DFT results

Compound, Space group, System, Functional, Remark, Result, experimental value
Mg2CdZnO4, P4/mmm, "neutral F interstitial, 32-atom cell", PBE+D3, -, theoretical maximum gap around the Fermi energy 0.997 eV; theoretical HOMO-LUMO gap 0.000 eV, -
O₄SiSn, Pmmm, -, PBEsol, -, Voigt–Reuss–Hill shear modulus 113.4 GPa; isotropic Young's modulus in the Voigt–Reuss–Hill (VRH) scheme 291.9 GPa; Voigt-Reuss-Hill Poisson ratio ν_VRH 0.287; polycrystalline longitudinal sound velocity 8.123 km s⁻¹; polycrystalline shear wave velocity 4.441 km s⁻¹; elastic Debye temperature θD 681.1 K, -
MgO₂Sn(010), P2₁/m, 5.3 Å film, AM05, -, ionisation energy 4.2 eV, -
In₂SSe, Cm, "freestanding sheet, 1 layer", PBE0@PBE, doubtful, conduction band minimum below the vacuum level 3.8 eV, -
MoSe₃TeW, P2/m, "freestanding sheet, 1 layer", PBE, doubtful: it includes the strain energy of another functional's geometry, E_f -0.5 eV/atom, -
GeSi₃Sn₄, Pmm2, -, PBEsol, -, E_f 0.2 eV/atom, -
AsGe₅P₅Si, -, "neutral As-on-P antisite defect (site 3 of 5) in a sheet, 36-atom cell, from the pure elements", MACE-MPA-0 (machine-learned potential), -, defect formation enthalpy ΔHf 0.0 eV, -
Ruddlesden-Popper Ba₂O₄Pb(001), I4/mmm, 20.1 Å film, HSE06@PBE, -, theoretical bandgap energy 2.1 eV, "Ba2O4Pb (I4/mmm): optical gap 1.45 eV (from a Tauc plot, at an unstated temperature, by diffuse reflectance, on a powder)"
Ag₂Co₂CuIr₇, Pm, -, SevenNet-l3i5 (machine-learned potential), -, B0 187 GPa, -
CdSeSn₂Te₂(010), P2₁/m, 6.6 Å film, MACE-MPA-0 (machine-learned potential), -, surface energy 0.3 J/m2, -
Al4Se3S, P3m1, "neutral Se vacancy (site 3 of 3), 32-atom cell", PBE+D3(BJ), -, mean outward relaxation of the nearest neighbours around the defect -0.251 Å; largest host-atom relaxation distance 0.263 Å, -
AgAu₂HfZr₅(100), Fmm2, 9.2 Å film, SevenNet-0 (machine-learned potential), -, surface energy 1.3 J/m2, -
Na4Zn4SiCSe2, I4mm, -, PBEsol, -, reciprocal of the direction-averaged inverse hole effective mass 1.355 m0; Na₂Zn₂CSe–Na₂Zn₂SiSe mixing energy (P4mm endmembers as reference) -8.250 meV/atom, -
rocksalt NTi, -, "neutral interstitial O, 32-atom cell, N-rich", MACE-MPA-0 (machine-learned potential), -, defect formation enthalpy ΔHf 1.7 eV, -
HfO₄Ti, P2₁, -, PBEsol, -, unit cell dimension a 4.945 Å; unit-cell parameter b 5.033 Å; length of lattice vector c 5.113 Å; density 7.683 g/cm^3; average nearest-neighbor distance ⟨dNN⟩ 1.984 Å; lattice parameter β (conventional cell) 99.51 °, HfO4Ti (Pbcn): density 7.21 g/cm³
Zr4CN3, Pm-3m, -, rVV10, doubtful: it includes the strain energy of another functional's geometry, ZrN–ZrC mixing energy (Fm3̄m endmembers as reference) -29.23 meV/atom, -
Li₂NbO₆Ta, R3, "substitutional Ti on the Ta site, 1 in 4", LDA, doubtful, net spin magnetisation per cell 0.999 μB, -
Si₃Sn(001), Cmcm, "6.0 Å film, hydrogen-capped", HSE06@PBE, -, theoretical minimum direct band gap 2.075 eV, -
Pd₄Y₃, R3̄, "substitutional Au on the Pd site (site 2 of 3), 12.5% Au", r2SCAN, -, unit cell dimension a 13.30 Å; length of lattice vector c 5.719 Å; mean dopant–neighbour distance over the 8 closest atoms 2.992 Å; volume change per atom 1.113 %, -
O₆SrTe₂, Cmcm, -, HSE06, -, theoretical bandgap energy 3.3 eV, -
HfO₂S₃SeZr, -, freestanding sheet, LDA, -, E_f -1.7 eV/atom, -
Ge₂SiSn, R3m, -, LDA, -, theoretical bandgap energy 0.0 eV, -
Ga₃InNa₂O₆, -, freestanding sheet, HSEsol, -, theoretical bandgap energy 1.4 eV, -
Al₁₀MoW, P312, "neutral W-on-Al antisite defect (site 5 of 5), 36-atom cell, from the pure elements", PET-MAD-S 1.6 (machine-learned potential), -, defect formation enthalpy ΔHf 1.1 eV, -
Al₆As₅P(010), Cm, 6.0 Å film, PET-OMat-S (machine-learned potential), -, surface energy 0.8 J/m2, -
hcp In(0001), -, 10.5 Å film, r2SCAN, -, work function φ 3.8 eV, "In (tetragonal, I4/mmm): work function 4.12 eV"
PdPtSi, P31m, "neutral Pd vacancy, 27-atom cell, from the pure elements", LDA, doubtful: it includes the strain energy of another functional's geometry, defect formation enthalpy ΔHf 1.7 eV, -
wurtzite TeZn, -, -, PET-OMAD-S (machine-learned potential), -, volume per atom 28 Å³/atom, volume 27.59 Å³/atom (diffraction)
Cl₃V, R3̄, -, r2SCAN+rVV10, -, maximum site-projected spin moment 1.863 μB, -
Al₂Fe₄NbTa, R3̄m, -, MACE-MPA-0 (machine-learned potential), -, single-crystal elastic constant C44 118.2 GPa; Voigt-Reuss-Hill Poisson ratio ν_VRH 0.279; polycrystalline longitudinal sound velocity 6.817 km s⁻¹; polycrystalline shear wave velocity 3.772 km s⁻¹; elastic Debye temperature θD 532.5 K, -
K3Cl2Br, Immm, "(001) surface, 13.8 Å film", PBE, -, surface energy 0.3 J/m2, -
MoTe2, -, sheet, PBE, -, conduction band minimum below the vacuum level 3.8 eV, -